Calculated properties

Calculations on Ga2RuMg3 (space group Immm) with r2SCAN yield a formation energy of -0.21 eV/atom.

As measured, C4H8N16O2 (P-1) has a volume of 9.30 Å³/atom (298 K, diffraction). Calculations on C4H8N16O2 (space group P-1) with r2SCAN+rVV10 yield a volume of 9.4 Å³/atom.

Calculations on ZrTaSe4 (space group P2/m) with r2SCAN+rVV10 yield an electrons per atom (filled shells, Zr 4d) of 2.8, an electrons per atom (filled shells, Ta 5d) of 3.7, an electrons per atom (filled shells, Se 4p) of 4.4 and a band centre from the Fermi level (filled shells, Se 4p) of -3.51 eV.

Calculations on LaNiIr (space group Imma) with r2SCAN yield an electrons per atom (filled shells, Ir 5d) of 8.0 and a band centre from the Fermi level (filled shells, Ir 5d) of -2.80 eV.

With r2SCAN+rVV10, we obtain for AlSeCl7 (space group P1) a calculated band gap of 3.17 eV.

Calculations on YZr2As3 (space group Immm) with r2SCAN yield a shear modulus of 65.0 GPa, a Young's modulus of 163 GPa, a Poisson ratio of 0.25, a density of 6.37 g/cm³, a hydrostatic bulk modulus of 110 GPa and a universal anisotropy index of 1.3.

Calculations on InPt4Ni3 (space group Pmma) with r2SCAN yield a resistivity times mean free path along worst axis of 16.6 ×10⁻¹⁶ Ω m² and a spin polarisation of current of 70 %.

With r2SCAN, we obtain for Au5Mg6As (space group Immm) a volume of 17.8 Å³/atom.

Calculations on Ni2CaSiAs (space group I4mm) with r2SCAN yield a states at the Fermi level per eV per atom of its element (Ca 3d) of 0.37, a states at the Fermi level per eV per atom of its element (Ni 3d) of 0.81, a states at the Fermi level per eV per atom of its element (Si 3p) of 0.38, a states at the Fermi level per eV per atom of its element (As 4s) of 0.037 and a states at the Fermi level per eV per atom of its element (As 4p) of 0.42.

Calculations on ZrTlLiCl6 (space group P-31c) with HSE06 yield a calculated band gap of 3.76 eV.

Calculations on Al3RuHf3Ge2 (space group P-62m) with r2SCAN yield a reflectance (450 nm) of 50 %, a reflectance (550 nm) of 51 %, a reflectance (633 nm) of 54 % and a reflectance (650 nm) of 54 %.

Calculations on PdCa2 (space group Pnma) with r2SCAN yield a permittivity at 633 nm (ε1) of -8.4 and a permittivity at 633 nm (ε2) of 7.8.